DFT results

## (0001)-oriented beta-Ge<sub>3</sub>N<sub>4</sub> surface, 7.7 Å thick film
DFT (PBE) results
ionization potential: 5.93 eV

## MgGeN2 (P3m1), (11-20) surface, 16.0 Å film
PBE0@PBE results
ionization potential: 5.92 eV

## (100)-oriented ordered PbS<sub>0.5</sub>Se<sub>0.5</sub> surface (P4/nmm), 8.6 Å thick film
HSE06@PBE results
ionization potential: 4.94 eV

## Al3PAs2 (I-4m2), (100) surface, 8.0 Å film
r2SCAN meta-GGA results
ionization potential: 5.73 eV

## MgScGaO4 (R3m), (11-20) surface, 6.6 Å film
HSE06 hybrid DFT results
ionization potential: 6.89 eV

## γ-GaSe (R3m), sheet, 2 layers
HSE06@PBE results
ionization potential: 5.86 eV
experiment: GaSe (P-6m2): ionisation energy = 5.4 eV (ultraviolet photoemission in ultrahigh vacuum)

## α-cadmium sulfate (Pmn2₁), (1 0 0) slab, thickness t = 13.2 Å
PW91 results
ionization potential: 7.70 eV

## ordered InSe<sub>0.5</sub>S<sub>0.5</sub> (P3m1), free-standing 2D crystal, 1-layer-thick film
DFT-LDA results
remark: doubtful
ionization potential: 6.62 eV

## ZrTiO4 (I-4m2), (100) surface, 9.7 Å film
DFT (PBE) results
ionization potential: 6.45 eV

## GaTe, neutral Te-on-Ga antisite (site 2 of 3) in a sheet, 36-atom cell
HSE06 hybrid DFT results
remark: doubtful
ionization potential: 5.07 eV

## (11-20)-oriented MgSnN<sub>2</sub> surface (R3m), 5.1 Å thick film
DFT (PBEsol) results
ionization potential: 4.96 eV

## (110)-oriented KI surface (Pm-3m), 15.4 Å thick film
r2SCAN+D4 results
ionization potential: 5.28 eV
experiment: KI (Fm-3m): ionisation energy = 7.19 eV (photoelectric threshold)

## (110)-oriented beta-Y<sub>2</sub>Si<sub>2</sub>O<sub>7</sub> surface (C2/m), 5.4 Å thick film
HSE06@PBE results
ionization potential: 7.46 eV

## (11-20)-oriented NaBeAs surface (P6<sub>3</sub>/mmc), 7.6 Å thick film
DFT (PBEsol) results
ionization potential: 4.65 eV

## (11-20)-oriented MgZnSSe surface (P3m1), 12.1 Å thick film
DFT-LDA results
ionization potential: 6.24 eV

## (11-20)-oriented Li<sub>2</sub>Zn<sub>2</sub>PAs surface (R3m), 4.1 Å thick film
DFT-LDA results
ionization potential: 4.37 eV

## (010)-oriented In<sub>2</sub>GaAlP<sub>4</sub> surface (Cm), 6.0 Å thick film
DFT (PBE) results
ionization potential: 5.47 eV

## BiSb<sub>3</sub>Se<sub>6</sub> (Cm), free-standing 2D crystal, 2 monolayers
PBEsol+D3(BJ) results
remark: doubtful
ionization potential: 5.23 eV

## (010)-oriented In<sub>4</sub>GaAlN<sub>6</sub> surface (Cm), 15.3 Å thick film
r2SCAN meta-GGA results
ionization potential: 5.30 eV

## α-PbO (P4/nmm), sheet, 2 layers
DFT (PBEsol) results
ionization potential: 4.34 eV

## (11-20)-oriented hexagonal LiO surface (P6<sub>3</sub>/mmc), 7.9 Å thick film
DFT (PBE) results
ionization potential: 4.54 eV

## BN (P-6m2), free-standing 2D crystal, 4 monolayers
DFT-LDA results
remark: doubtful
ionization potential: 6.14 eV

## (100)-oriented HfO<sub>2</sub> surface (Pca2<sub>1</sub>), 10.4 Å thick film
DFT (PBEsol) results
remark: doubtful: a label or description may not fit the structure that was computed
ionization potential: 7.20 eV

## GeAsSe (Pnna), free-standing 2D crystal, 3 monolayers
HSE06@PBE results
ionization potential: 6.05 eV

## (010)-oriented Al<sub>5</sub>P<sub>2</sub>As<sub>2</sub>Sb surface (Imm2), 8.1 Å thick film
LAK results
ionization potential: 5.11 eV

## (100)-oriented monoclinic Ga<sub>2</sub>O<sub>3</sub> surface, 6.0 Å thick film
HSE06@PBE results
ionization potential: 8.41 eV

## alpha-PbO2-type SnO2 (Pbcn), (001) surface, 13.1 Å film
r2SCAN meta-GGA results
ionization potential: 7.54 eV
experiment: SnO2 (P42/mnm): ionisation energy = 7.9 eV (valence band maximum relative to vacuum)

## ZrNF (P21/c), (001) surface, 10.6 Å film
DFT (PBEsol) results
ionization potential: 3.03 eV

## (110)-oriented Ga<sub>3</sub>P<sub>2</sub>As surface (Cmc2<sub>1</sub>), 11.4 Å thick film
HSE06@PBE results
ionization potential: 5.65 eV

## (0001)-oriented h-MgO surface (P6<sub>3</sub>/mmc), 12.7 Å thick film
r2SCAN meta-GGA results
ionization potential: 5.78 eV
experiment: MgO (Fm-3m): ionisation energy = 6.7 eV (MIES)

## (100)-oriented TiSiO<sub>4</sub> surface (Cmmm), 15.6 Å thick film
revTPSS results
ionization potential: 7.53 eV

## WMoTe4 (Pmmn), sheet, 1 layer
HSE06@PBE results
ionization potential: 4.87 eV